According to Boltzmann equation in r²SCAN+rVV10, CdTe (temperature: 300) has a r²SCAN+rVV10 κl,avg at T = 300 K of 5.49 W/m·K, a 300 K lattice thermal conductivity (LTC) in the lowest-κ direction from r2SCAN Boltzmann transport calculations of 5.49 W/m·K, a lattice thermal conductivity anisotropy ratio κ_max/κ_min at 300 K (BTE, r2SCAN) of 1.00, a mean fractional phonon linewidth at T = 300 K from r²SCAN Boltzmann transport calculations of 2.73 % and a relative coherence contribution to the lattice thermal conductivity at 300 K (BTE, r2SCAN) of 1.61 %. Experiment gives it a thermal conductivity of 7.5 W/(m K) (300 K).

According to Boltzmann equation in r²SCAN+rVV10, orthorhombic BeCd4Te5 in Imm2 (temperature: 300) has a r²SCAN+rVV10 κl,avg at T = 300 K of 3.23 W/m·K, a 300 K lattice thermal conductivity (LTC) in the lowest-κ direction from r2SCAN Boltzmann transport calculations of 2.85 W/m·K, a lattice thermal conductivity anisotropy ratio κ_max/κ_min at 300 K (BTE, r2SCAN) of 1.29, a mean fractional phonon linewidth at T = 300 K from r²SCAN Boltzmann transport calculations of 1.93 % and a relative coherence contribution to the lattice thermal conductivity at 300 K (BTE, r2SCAN) of 2.83 %.

At the Boltzmann equation in r²SCAN+rVV10 level, CaMgZnAs2 in P3m1 (temperature: 300) shows a r²SCAN+rVV10 κl,avg at T = 300 K of 4.81 W/m·K, a 300 K lattice thermal conductivity (LTC) in the lowest-κ direction from r2SCAN Boltzmann transport calculations of 3.74 W/m·K, a lattice thermal conductivity anisotropy ratio κ_max/κ_min at 300 K (BTE, r2SCAN) of 1.43, a mean fractional phonon linewidth at T = 300 K from r²SCAN Boltzmann transport calculations of 1.18 % and a relative coherence contribution to the lattice thermal conductivity at 300 K (BTE, r2SCAN) of 2.11 %.

At the Boltzmann equation in r²SCAN+rVV10 level, rhombohedral CuY2Se in R-3m (temperature: 300) (remark: without scattering by electrons or spins; metallic, and in good metals electrons carry most of the heat; the lattice part leaves out scattering by electrons, so may be too high) shows a r²SCAN+rVV10 κl,avg at T = 300 K of 5.49 W/m·K, a 300 K lattice thermal conductivity (LTC) in the lowest-κ direction from r2SCAN Boltzmann transport calculations of 5.11 W/m·K and a lattice thermal conductivity anisotropy ratio κ_max/κ_min at 300 K (BTE, r2SCAN) of 1.22.

At the Boltzmann equation in r²SCAN+rVV10 level, Cu2ZnSiTe4 in I-4 (temperature: 300) shows a r²SCAN+rVV10 κl,avg at T = 300 K of 8.69 W/m·K, a 300 K lattice thermal conductivity (LTC) in the lowest-κ direction from r2SCAN Boltzmann transport calculations of 8.44 W/m·K, a lattice thermal conductivity anisotropy ratio κ_max/κ_min at 300 K (BTE, r2SCAN) of 1.04, a mean fractional phonon linewidth at T = 300 K from r²SCAN Boltzmann transport calculations of 1.08 % and a relative coherence contribution to the lattice thermal conductivity at 300 K (BTE, r2SCAN) of 0.94 %.

According to Boltzmann equation in r²SCAN+rVV10, orthorhombic CdMg2Te3 in Imm2 (temperature: 300) has a r²SCAN+rVV10 κl,avg at T = 300 K of 5.39 W/m·K, a 300 K lattice thermal conductivity (LTC) in the lowest-κ direction from r2SCAN Boltzmann transport calculations of 4.89 W/m·K, a lattice thermal conductivity anisotropy ratio κ_max/κ_min at 300 K (BTE, r2SCAN) of 1.27, a mean fractional phonon linewidth at T = 300 K from r²SCAN Boltzmann transport calculations of 1.22 % and a relative coherence contribution to the lattice thermal conductivity at 300 K (BTE, r2SCAN) of 1.02 %.

According to Boltzmann equation in r²SCAN+rVV10, tetragonal Be4CdTe5 in I-4 (temperature: 300) has a r²SCAN+rVV10 κl,avg at T = 300 K of 11.8 W/m·K, a 300 K lattice thermal conductivity (LTC) in the lowest-κ direction from r2SCAN Boltzmann transport calculations of 11.40 W/m·K, a lattice thermal conductivity anisotropy ratio κ_max/κ_min at 300 K (BTE, r2SCAN) of 1.05, a mean fractional phonon linewidth at T = 300 K from r²SCAN Boltzmann transport calculations of 0.57 % and a relative coherence contribution to the lattice thermal conductivity at 300 K (BTE, r2SCAN) of 0.70 %.

According to Boltzmann equation in r²SCAN+rVV10, spinel Sc2MgS4 (temperature: 300) has a r²SCAN+rVV10 κl,avg at T = 300 K of 10.44 W/m·K, a 300 K lattice thermal conductivity (LTC) in the lowest-κ direction from r2SCAN Boltzmann transport calculations of 10.44 W/m·K, a lattice thermal conductivity anisotropy ratio κ_max/κ_min at 300 K (BTE, r2SCAN) of 1.00, a mean fractional phonon linewidth at T = 300 K from r²SCAN Boltzmann transport calculations of 1.08 % and a relative coherence contribution to the lattice thermal conductivity at 300 K (BTE, r2SCAN) of 4.51 %.